DFT-PBEsol run on arsenic triselenide, freestanding sheet finished: EA = 3.80 eV
HSE06@PBE run on Na2S (Pnma), (001) surface, 8.3 Å film finished: theoretical band gap = 2.83 eV
HSE06@PBE run on alpha-silicon nitride, substitutional Sb impurity at the Si site (site 2 of 2), 1 in 12 finished: theoretical largest energy gap near the Fermi level = 1.962 eV, theoretical energy of the lowest unoccupied state relative to the highest occupied state = 1.107 eV, total spin moment ms of the cell = 0.998 μ_B, highest spin magnetic moment among all atomic sites = 0.196 μ_B [observed: undoped Si3N4 (P31c): optical gap 5.6 eV (powder, diffuse reflectance edge)]
DFT-PBE run on zinc-blende cadmium sulfide(110) slab (F-43m, No. 216), 12.6 Å film finished: EA = 4.52 eV [observed: CdS (P63mc): electron affinity 4.5 eV (approximate value)]
HSE06@PBE run on SnSiO4 (P2_1, No. 4), substitutional N impurity at the O site (site 3 of 8), 1 in 16 finished: theoretical energy of the lowest unoccupied state relative to the highest occupied state = 2.819 eV, highest spin magnetic moment among all atomic sites = 0.278 μ_B
PBE+D3(BJ) run on GeSi2C2Sn (P3m1, No. 156) finished: electronic density of states near the Fermi level (within about 0.2 eV) = 0.129 states/eV per atom
HSE06@PBE run on Zn2SSe (R3m, No. 160) finished: theoretical Eg (direct) = 2.599 eV
DFT-PBE run on HfWN2 (P-6m2, No. 187) finished: electronic density of states near the Fermi level (within about 0.4 eV) = 0.190 states/eV per atom
DFT-PBEsol run on TiMoCo(010) slab (Ima2, No. 46), 8.8 Å film finished: surface energy = 2.91 J/m²
LAK run on cubic perovskite lead metastannate, neutral Sn vacancy, 40-atom cell, from the pure elements finished: E_form = 11.19 eV
DFT-PBE run on LaC2, (001) film, about 13 Å thick, with B for the outermost C finished: workfunction = 5.55 eV
DFT-PBEsol run on MnFe3F8 (Cmmm), neutral Mn-on-Fe antisite (site 1 of 2), 24-atom cell (remark: not the ground state) finished: average outward relaxation of the first-neighbor shell around the defect = 0.038 Å, largest host-atom relaxation distance = 0.053 Å